FePd(11-20) (R-3m, #166), d_slab = 9.5 Å | PBEsol | magnetization M: 1.64 Bohr magnetons per atom
FeSb2(010) (Pnnm, #58), d_slab = 16.3 Å | PBE | magnetization M: 0.41 Bohr magnetons per atom
CoAu(110) (P4/mmm, #123), d_slab = 3.9 Å | r2SCAN | magnetization M: 1.07 Bohr magnetons per atom
CdMnSe2(11-20) (R3m, #160), d_slab = 8.6 Å | PW91 | magnetization M: 1.25 Bohr magnetons per atom
VPBr (P63mc, #186), 2D slab, layer count 2 | PBE+D3(BJ) | magnetization M: 0.13 Bohr magnetons per atom
KFe2As2(101) (I4/mmm, #139), d_slab = 7.1 Å | PBEsol | magnetization M: 0.63 Bohr magnetons per atom
CrNbSe4, 2D slab | PBEsol | magnetization M: 0.39 Bohr magnetons per atom
IrCoAl2, (110) film, about 8 Å thick, with Pt for the outermost Al | PBEsol | magnetization M: 0.34 Bohr magnetons per atom
L12 MnPt3(111), d_slab = 15.6 Å | r2SCAN | magnetization M: 1.16 Bohr magnetons per atom
LaEuV2O8 (I-4m2, #119) | MS2 | magnetization M: 0.50 Bohr magnetons per atom
CoFe(110) (Pm-3m, #221), d_slab = 9.9 Å | PBEsol | magnetization M: 2.23 Bohr magnetons per atom
MnCoPdNi(110) (Pmm2, #25), d_slab = 6.3 Å | PBEsol | magnetization M: 1.63 Bohr magnetons per atom
RuFe2Ni (P4/mmm), (110) surface, 4.2 Å film | AM05 | magnetization M: 1.77 Bohr magnetons per atom
Fe3Ni4 (C2/m) | PBE | magnetization M: 1.49 Bohr magnetons per atom
ilmenite TiFeO3(10-11), d_slab = 8.3 Å | PBEsol | magnetization M: 0.80 Bohr magnetons per atom
beta-Co | PBEsol | magnetization M: 1.58 Bohr magnetons per atom; vs lab value: net moment 1.75 μB/atom (extrapolated to 0 K, by extrapolation from cubic alloys)
Cu3Au-type VPt3(111), d_slab = 4.5 Å | LDA (VWN) | magnetization M: 0.00 Bohr magnetons per atom
Fe3Co2Pt(110) (P4/mmm, #123), d_slab = 5.9 Å | LDA | magnetization M: 2.09 Bohr magnetons per atom
VCo3N (P4/mmm, #123) | r2SCAN | magnetization M: 0.87 Bohr magnetons per atom
VGaO3 (R32, #155) | LDA | magnetization M: 0.40 Bohr magnetons per atom
Pb2FeTaO6 (Fm-3m) | PBEsol (remark: not the ground state) | magnetization M: 0.49 Bohr magnetons per atom
CoCu(11-20) (P-6m2, #187), d_slab = 7.5 Å | PBEsol | magnetization M: 0.86 Bohr magnetons per atom
NiPd2Co (P-6m2, #187) | r2SCAN | magnetization M: 0.87 Bohr magnetons per atom
TiVO4 (Pnc2) | AM05 | magnetization M: 0.17 Bohr magnetons per atom